We ran DFT (LDA) on LaYV₂O₈ (I-4, tetragonal) and found that its mean electron effective mass is 1.82 m_e. When GaAl₂P₃ (I-4m2, tetragonal) (0.5 GPa) is calculated with GFN1-xTB (tight binding), the volume is 21.6 Å³/atom. When FeAlGa (Fdd2, orthorhombic) is calculated with SevenNet-0 (machine-learned potential), the bulk modulus is 124 GPa. When Mg2ScPd2 (C2/m) (+1.6% uniaxial strain along [001], other dimensions held) is calculated with DFT-PBEsol, the density of states within about 0.2 eV of the Fermi level is 0.526 states/eV per atom, the energy relative to the unstrained cell is 1.939 meV/atom and the uniaxial stress, positive in tension is 1.895 GPa. When Rb2NaRhI4Br2 (C2/m) (at 4 GPa) is calculated with DFT (r2SCAN) (remark: without LO-TO splitting), the highest zone-center phonon frequency is 294 cm-1. When RbSbCl₃F (P1, triclinic) is calculated with DFT-PBEsol, the theoretical smallest direct gap is 3.312 eV. We ran hybrid DFT (HSE06) on B₄P₂AsSb (Amm2, orthorhombic) and found that its theoretical band gap is 1.29 eV. When Ir₅Al₄Ge (P4/mmm, tetragonal) (+1% strain applied along the [110] axis) is calculated with hybrid DFT (HSE06), the theoretical band gap is 0.00 eV. We ran OFR2 on CrSi₂ (P4/mmm, tetragonal) (remark: not the ground state) and found that its net magnetic moment is 0.58 μB/atom. When CaYC₄ (Cmmm, orthorhombic) is calculated with DFT (LDA), the density of states within about 0.2 eV of the Fermi level is 0.160 states/eV per atom. Experiment gives unstrained HoCo3B2 (P6/mmm) a saturation moment per atom of 1.627 μB (magnetization at 4.2 K up to 7 T). When HoCo₃B₂ (P6/mmm, hexagonal) (+1.5% strain applied along the [11-20] axis) is calculated with hybrid DFT (HSE06), the net magnetic moment is 0.85 μB/atom. We ran DFT-PBEsol on Ta₂NbMo₃ (R-3m, rhombohedral) and found that its theoretical band gap is 0.00 eV.